Computed values

MS-B86bl predicts that trigonal La₂CN₂O₂ (P3̄m1) (fixed Y₂CN₂O₂ cell) has a theoretical band gap of 4.47 eV.
HSE gives Pt5Pd (P2/m) a density of states within about 0.4 eV of the Fermi level of 1.139 states/eV per atom.
r²SCAN+SOC predicts that orthorhombic LaRuNi (Imma) has a volume of 17.5 Å³ per atom.
r²SCAN gives Ta5W3 (P4/mmm) a theoretical band gap of 0.00 eV.
r²SCAN+SOC predicts that tetragonal SrLa₂Ga₃ (P4/mmm) has an energy of formation of -0.54 eV per atom.
GGA-PBEsol gives orthorhombic SrAgO₂ (Cmmm) an elastic Debye temperature of 334.6 K.
AM05 gives rhombohedral ordered In₀.₅Al₀.₅P₀.₂₅Sb₀.₇₅ (R3m) (-3% biaxial strain parallel to (0001), zero out-of-plane strain) a density of states within about 0.2 eV of the Fermi level of 0.056 states/eV per atom, an energy relative to the unstrained cell of 21.20 meV/atom and a mean in-plane stress, positive in tension of -4.055 GPa.
MACE-MPA-0 (machine-learned potential) predicts that tetragonal AlHf₄N₄ (I4/m) (at a pressure of 8 GPa) has a lowest optical phonon at the zone centre (negative if imaginary) of 91.17 cm⁻¹.
HSE06+D3(BJ) predicts that hexagonal WHfS₄ (P6̄m2) has an energy of formation of -1.23 eV per atom.
SevenNet-0 (machine-learned potential) gives tetragonal PtAgCuAl (P4₂/mmc) a bulk modulus of 150 GPa.
GGA-PBEsol predicts that Hf2CuB2 (Cmmm) has a bulk modulus of 188 GPa.
r²SCAN+D3(BJ) predicts that Na2ThBr5Cl (Cm) has an energy of formation of -2.13 eV per atom.
Experimentally, unstrained CeCuGe (P63/mmc) has a volume of 21.28 Å³/atom (diffraction). PET-OMat-S (machine-learned potential) predicts that hexagonal CeCuGe (P6₃/mmc) (under biaxial strain of +1.6% in the (0001) plane) has a volume of 20.8 Å³ per atom.
Experimentally, MgMoO4 (C2/m) has a volume of 13.23 Å³/atom (293 K, diffraction). DFT-LDA predicts that monoclinic MgMoO₄ (P2₁/c) has a volume of 26.4 Å³ per atom.
In the lab, NiP2 (C2/c) shows a formation enthalpy of -40 kcal/mol (298 K). TM predicts that orthorhombic NiP₂ (Pnnm) has an energy of formation of -0.39 eV per atom.
SCAN predicts that hexagonal BaAgGe (P6̄m2) has a density of states within about 0.2 eV of the Fermi level of 0.781 states/eV per atom and a mean Fermi velocity of 3.759 10⁵ m/s.
When GeO2 (P42/mnm) is measured, the band gap is 4.68 eV (rutile). GW (G0W0 from HSE06) gives tetragonal GeO₂ a theoretical band gap of 4.76 eV.
Measurements on Bi2Te2Se (R-3m) find a band gap of 0.3 eV (n-type). evGW@r²SCAN gives kawazulite (Bi₂Te₂Se) (under uniaxial strain of -1.5% in the [11̄00] direction) a theoretical band gap of 0.74 eV.
rVV10 gives monoclinic ordered Hf₀.₅Ti₀.₅SeTe (Pm) (fixed HfZrSe₂Te₂ cell) a theoretical band gap of 0.00 eV.
MACE-MPA-0 (machine-learned potential) gives cubic Sr₂AlNbO₆ (Fm3̄m) (under biaxial strain of +1% in the (110) plane) an energy relative to the unstrained cell of 2.491 meV/atom and a mean in-plane stress, positive in tension of 3.218 GPa.
GGA-PBEsol predicts that tetragonal YGa₄N₅ (I4/m) (fixed ScGa₄N₅ cell) (remark: without LO-TO splitting) has a top optical phonon of 710 cm⁻¹.
RPA@r²SCAN gives cubic BaPbW₂O₆ (Fm3̄m) an energy of formation of -2.07 eV per atom.
HSE06@PBE predicts that orthorhombic Cd₂ZnS₃ (Imm2) has a theoretical smallest direct gap of 2.321 eV.
r²SCAN+D3(BJ) predicts that rhombohedral Al₂PbBr₆ (R3) (fixed Ga₂PbBr₆ cell) has a theoretical band gap of 2.66 eV.
AM05 gives monoclinic Cs₂ScAlTe₄ (C2) an energy of formation of -0.98 eV per atom.
r²SCAN predicts that Hg5SSe4 (I-4m2) (remark: without LO-TO splitting) has a top optical phonon of 229 cm⁻¹.
SevenNet-l3i5 (machine-learned potential) gives Mg2Ni (I4/mcm) a bulk modulus of 72 GPa.
GGA-PBEsol gives Rb2HgSnTe4 (I-42m) a bulk modulus of 17 GPa.
PET-OMat-S (machine-learned potential) gives orthorhombic GaAl₃N₃P (Amm2) (at a pressure of 3 GPa) a volume of 12.7 Å³ per atom.
PET-MAD-S 1.6 (machine-learned potential) gives trigonal Na₂LiRhH₆ (P3̄m1) (under biaxial strain of +1.6% in the (0001) plane) a volume of 11.8 Å³ per atom.
HSE gives La2CaSnO6 (R-3) (on the lattice of La2PbSnO6) a theoretical band gap of 5.05 eV.
rVV10 predicts that monoclinic AuTlI₄ (C2/m) has a highest zone-centre vibration of the computed cell of 170.7 cm⁻¹.